Simulation summary

Crystal; Space group; Theory; Result; experimental value
BaLaO₆ScZr; Pmc2₁; DFT-r2SCAN; "optical permittivity ε_opt 4.57; wavenumber of the lowest optical phonon at the Γ point 74 1/cm; highest zone-centre phonon wavenumber with the longitudinal-optical (LO) correction 760 1/cm; mean wavenumber of the polar vibrational modes 149 1/cm"; -
Ba₄HfO₁₂Ti₃; R3m; DFT-r2SCAN; "optical permittivity ε_opt 5.31; wavenumber of the lowest optical phonon at the Γ point 48 1/cm; highest zone-centre phonon wavenumber with the longitudinal-optical (LO) correction 795 1/cm; mean wavenumber of the polar vibrational modes 49 1/cm"; -
LiS₂V; P6₃/mmc; PBEsol+U, on the structure from r²SCAN+rVV10; optical permittivity ε_opt 17.50; -
Ga2TaNb3O12; C2/m; DFT-r2SCAN; "optical permittivity ε_opt 7.01; min. optical phonon freq. -59 1/cm; highest zone-centre phonon wavenumber with the longitudinal-optical (LO) correction 845 1/cm; refractive index for light polarised along the slowest principal axis 3.01; largest principal Born effective charge of Nb 12.19 e"; -
F₂₀Pb₇Sb₂; C2/m; DFT-r2SCAN; optical permittivity ε_opt 3.13; -
WO3; R3; r²SCAN+U; "optical permittivity ε_opt 4.33; min. optical phonon freq. 42 1/cm; highest zone-centre phonon wavenumber with the longitudinal-optical (LO) correction 1004 1/cm; refractive index for light polarised along the slowest principal axis 2.09; largest principal Born effective charge of W 12.47 e"; WO3 (P21/c): electronic permittivity = 5 (300 K)
Hf₃O₈Si; I4̄2m; DFT-r2SCAN; "optical permittivity ε_opt 4.35; min. optical phonon freq. 88 1/cm; highest zone-centre phonon wavenumber with the longitudinal-optical (LO) correction 929 1/cm; refractive index for light polarised along the slowest principal axis 2.11; largest principal Born effective charge of Hf 5.95 e"; -
LuO₄Ta; I4₁/a; DFT-r2SCAN; "optical permittivity ε_opt 4.36; wavenumber of the lowest optical phonon at the Γ point 81 1/cm; highest zone-centre phonon wavenumber with the longitudinal-optical (LO) correction 811 1/cm; mean wavenumber of the polar vibrational modes 148 1/cm"; LuO4Ta (M'-type fergusonite, P2/a, P2/c): electronic permittivity = 4.18 (ceramic, 300 K, infrared reflectivity fit)
Cu6Cr3RhMo4O24; R-3; HSE06, on the structure from r²SCAN; optical permittivity ε_opt 7.71; -
inverse trirutile Cr2WO6; P42/mnm; PBEsol+U; "optical permittivity ε_opt 6.90; wavenumber of the lowest optical phonon at the Γ point 97 1/cm; highest zone-centre phonon wavenumber with the longitudinal-optical (LO) correction 843 1/cm; wavenumber of the lowest infrared-active vibration 244 1/cm; birefringence Δn at zero frequency 0.22"; -
La₁₄O₄₅Ti₁₂; P3̄; r²SCANh; "optical permittivity ε_opt 5.23; wavenumber of the lowest optical phonon at the Γ point -79 1/cm; highest zone-centre phonon wavenumber with the longitudinal-optical (LO) correction 827 1/cm"; -
As₂Ge₂S₇; Fdd2; DFT-r2SCAN; "optical permittivity ε_opt 3.61; wavenumber of the lowest optical phonon at the Γ point 19 1/cm; highest zone-centre phonon wavenumber with the longitudinal-optical (LO) correction 444 1/cm"; -
AcAl₂N₃; Cmc2₁; DFT-r2SCAN; "optical permittivity ε_opt 5.68; wavenumber of the lowest optical phonon at the Γ point 80 1/cm; highest zone-centre phonon wavenumber with the longitudinal-optical (LO) correction 823 1/cm; mean wavenumber of the polar vibrational modes 141 1/cm"; -
AlIn₃Mg₂O₈; C2/m; DFT-r2SCAN; "optical permittivity ε_opt 3.78; wavenumber of the lowest optical phonon at the Γ point 132 1/cm; highest zone-centre phonon wavenumber with the longitudinal-optical (LO) correction 722 1/cm; mean wavenumber of the polar vibrational modes 282 1/cm"; -
NpO₆W; R3̄; HSE06, on the structure from r²SCAN+U; optical permittivity ε_opt 6.14; -
BiLiS₂; R3̄m; DFT-r2SCAN; "optical permittivity ε_opt 8.66; wavenumber of the lowest optical phonon at the Γ point 55 1/cm; highest zone-centre phonon wavenumber with the longitudinal-optical (LO) correction 332 1/cm; mean wavenumber of the polar vibrational modes 57 1/cm"; -